First-principles data

Cu2 La2 Mg1 (Immm) / r2SCAN / mean atomic volume 24.0 Å³ per atom; vs expt.: Cu2 La2 Mg1 (P4/mbm): volume 24.86 Å³/atom (diffraction)
Bi1 Cu1 Sn1 (Fddd) / PBEsol / mean atomic volume 22.0 Å³ per atom
CdHg4Se5 (I-4) / PBEsol / mean atomic volume 28.9 Å³ per atom
MgCd2Te3 (C2) / PET-MAD-S 1.6 (machine-learned potential) / mean atomic volume 30.9 Å³ per atom